With MACE-MPA-0 (machine-learned potential), we obtain for LaCuSe2 (Pmma) (on the lattice of LaCuS2) (remark: without LO-TO splitting) a maximum zone-center phonon frequency (no LO-TO splitting) of 304 1/cm. With DFT-HSE06, we obtain for MgSeO4 (magnesium selenate) (#82) (biaxially strained by -1.5% in the (001) plane) a calculated smallest direct gap of 6.310 eV. Calculations on PdAg (#187) with DFT-r2SCAN yield a ΔH_f of -0.1 eV per atom. With r2SCAN+D3(BJ)-ATM, we obtain for Mg2GeSiP4 (I-4) a volume per atom of 21 Å³ per atom. Calculations on Hf3TiRh2 (#99) (biaxially strained by -2.25% in the (001) plane) with TASK yield a density of states within about 0.2 eV of the Fermi energy of 0.514 states/eV per atom. Measurements on Ca3WO6 (P21/c) find a volume of 12.91 Å³/atom (diffraction). Calculations on Ca3WO6 (P21/c) with r2SCAN+D3(BJ)-ATM yield a volume per atom of 13 Å³ per atom. Calculations on AlPOSe3 (P1) with DFT-r2SCAN yield a low-frequency dielectric constant of 7. With DFT-HSE06, we obtain for Sc2CuPd (#225) (remark: without LO-TO splitting) a maximum zone-center phonon frequency (no LO-TO splitting) of 246 1/cm. With DFT-HSE06, we obtain for MgSO4 (magnesium sulfate) (#82) a calculated smallest direct gap of 7.431 eV. With DFT-r2SCAN, we obtain for In5P2AsSb2 (#119) a ΔH_f of -0.3 eV per atom. With PET-OMat-S (machine-learned potential), we obtain for Sr4Zn (Pm-3m) a ΔH_f of 0.0 eV per atom. With PET-OMAD-S (machine-learned potential), we obtain for HfTiGe2Si2 (#5) a Voigt–Reuss–Hill shear modulus of 87.34 GPa, a Young's modulus E in the Hill approximation of 212.7 GPa, a Poisson's ratio (Voigt–Reuss–Hill average) of 0.217, a polycrystalline longitudinal elastic wave velocity v_l of 5.656 km/s, a transverse elastic wave velocity in the polycrystal of 3.399 km/s and a Debye temperature from elastic constants of 447.4 K. With GW (G0W0 from HSE06), we obtain for Mg2GaBiO6 (#146) a calculated smallest direct gap of 3.565 eV. With r2SCAN-L, we obtain for Au3SnBiSb (#63) a density of states within about 0.4 eV of the Fermi energy of 0.462 states/eV per atom. With DFT (LDA), we obtain for AgCuBr6 (P312) (remark: without LO-TO splitting) a maximum zone-center phonon frequency (no LO-TO splitting) of 190 1/cm. As measured, unstrained NaCl (NaCl structure, Fm-3m) has a band gap of 8.5 eV (approximate value). Calculations on NaCl (sodium chloride) (biaxially strained by +1.6% in the (110) plane) with DFT-HSE06 yield a calculated smallest direct gap of 6.410 eV.